DFT results

compound; space group; system; experiment; functional; remark; average volume per atom [Å^3/atom]
LiCu2Pd2In; Imm2; 1 + 1 superlattice; -; r²SCAN; -; 15.4
Nb2 Ni1 Pt1; P2/m, No. 10; 4 + 4 superlattice; -; PET-OMat-S (machine-learned potential); -; 15.6
As1 B2 P1; P-4m2, No. 115; 1 + 1 superlattice; -; r²SCAN; -; 12.6
As2 Bi1 Hg2 Sb1; Pm, No. 6; 1 + 1 superlattice; -; GGA-PBEsol; -; 26.8
Ag1 Co2 Cu2 Ni1; Cm, No. 8; 2 + 2 superlattice; -; GGA-PBEsol; -; 11.8
Mg4 Pd3 Pt3 Ta2; P4/mmm, No. 123; 1 + 1 superlattice; -; GGA-PBEsol; -; 15.6
GeSc2S2Te2; Imm2; -; -; GGA-PBEsol; -; 24.0
BaSnN2; I-42d; -; -; HSE; -; 18.4
B1 C1 La1 Rh1; P4/nmm, No. 129; -; -; rev-vdW-DF2; -; 14.7
Al1 Ga1 Mg2 Pt2; P-6m2, No. 187; 1 + 1 superlattice; -; PET-OMat-S (machine-learned potential); -; 16.5
Mo1 Rh2 Ta1; P4/mmm, No. 123; 4 + 4 superlattice; -; GGA-PBEsol; -; 14.8
Co8 Cu2 Ta1 W1; P-4m2, No. 115; 1 + 1 superlattice; -; EAM (force field); -; 12.4
As1 Nb1 P1 Ta1; Cm, No. 8; 1 + 1 superlattice; -; GGA-PBEsol; -; 16.3
AgIn3SbAsSe2; Pmm2; 1 + 1 superlattice; -; r²SCAN; -; 30.0
As2 Mg1; I4122, No. 98; -; -; MACE-MPA-0 (machine-learned potential); -; 24.6
MgVIrZn; F-43m; -; -; SG4; -; 14.1
Au1 Cu1 Hg1 La1; Amm2, No. 38; 1 + 1 superlattice; -; PET-MAD-S 1.6 (machine-learned potential); -; 22.4
Pt1 Se4 Ta1; P-3m1, No. 164; 2 + 2 superlattice; -; rev-vdW-DF2; -; 22.1
Cr1 Fe1 Ni8; P4/n, No. 85; 2 + 2 superlattice; -; GGA-PBEsol; doubtful; 10.5
Ca2 Cu1 Ge1 Ni3 Si1; P3m1, No. 156; 2 + 2 superlattice; -; r²SCAN; -; 17.3
BiTaO4; P2/c; -; BiTaO4 (Pnna): volume 13.72 Å³/atom (diffraction); GGA-PBEsol; -; 13.2
Al1 Hf2; Cmcm, No. 63; -; -; HSE; -; 20.2
1T-HfTe2; -; -; -; SCAN+rVV10; -; 30.6
S1 Se2 Te1 Zr8; Cm, No. 8; 1 + 1 superlattice; -; HSE; -; 21.9
Mo1 Pd2; I4/mmm, No. 139; -; -; SevenNet-l3i5 (machine-learned potential); -; 15.4
LaPdGa2; Cmcm; -; -; GGA-PBEsol; -; 20.7
Mn1 Zr4; I4/m, No. 87; -; -; r²SCAN; -; 20.5
Ag4 Au1 Pt1; P-3m1, No. 164; 1 + 1 superlattice; -; DFT-LDA; -; 15.8
Ag2Pt; P-3m1; -; -; DFT-LDA; -; 15.4
BeAlGaTe4; P1; 2 + 2 superlattice; -; GGA-PBEsol; -; 28.0
Ru3 Ta2 Ti2 W1; P4/mmm, No. 123; 4 + 4 superlattice; -; PET-MAD-S 1.6 (machine-learned potential); -; 15.6
Au1 K1 P1 Rb1; Ama2, No. 40; -; -; GGA-PBEsol; -; 28.9